DFT results

crystal, symmetry, case, functional, remark, result, expt.
anti-ThCr2Si2-type Er2BiO2, I4/mmm, at 8 GPa, DFT (PBEsol), -, unit-cell edge length a 3.714 Å; cell length c 12.83 Å; mass density 10.80 g/cm^3; mean NN distance 2.401 Å; shortest bond length from O to its first coordination sphere 2.160 Å; longest O bond length in the first coordination shell 2.160 Å, Er2BiO2 (I4/mmm) at ambient pressure: a = 3.845 Å (powder)
Ba2YCo4O8, "Cmmm, no. 65", -, DFT (PBE), -, ΔHf -1.76 eV atom⁻¹, -
In3Al3PAs5, "Cm, no. 8", -, PET-MAD-S 1.6 (machine-learned potential), -, min. optical phonon freq. at Γ (imag. as negative) 48.19 cm⁻¹, -
NaAgI2O6, Pc, -, DFT (PBEsol), -, average electron effective mass 0.79 m₀, -
Ga4AlP5, Cm, -1% biaxial strain in the (001) plane, GFN1-xTB (tight binding), -, cell volume per atom 22.0 A^3/atom, -
CaNi2P2, I4/mmm, "+3.6% uniaxial strain along [001], other dimensions held", MACE-MPA-0 (machine-learned potential), -, total energy per atom referenced to zero strain 8.828 meV atom⁻¹; uniaxial stress (tension positive) 4.824 GPa, -
Al2B2N3P, "P-6m2, no. 187", -, DFT-LDA, doubtful: the gap is so narrow that the bands may be crossed or inverted, calculated smallest direct gap 0.099 eV, -
InAlPAs, "Pmm2, no. 25", pressurized to 2 GPa, DFT (PBE), doubtful, mean high-frequency relative permittivity 10.40, -
PtNiSi, "F-43m, no. 216", -, DFT (PBE), without LO-TO splitting, highest phonon wavenumber at q = 0 (without LO–TO splitting) 265 cm⁻¹, -
Ga3Al2N5, "I-4m2, no. 119", -, DFT-LDA, -, hole effective mass mh* harmonically averaged over directions 0.503 m₀, -
cubic BaTiO3, "Pm-3m, no. 221", "uniaxial [001] strain of +2%, laterally clamped", MACE-MPA-0 (machine-learned potential), -, total energy per atom referenced to zero strain 4.338 meV atom⁻¹; uniaxial stress (tension positive) 5.112 GPa, -
wurtzite GaN, "P63mc, no. 186", "ε_[0001] = +2%, uniaxial", GW (G0W0 from PBE), -, calculated bandgap 2.90 eV, unstrained GaN (P63mc): band gap = 3.4 eV (bulk)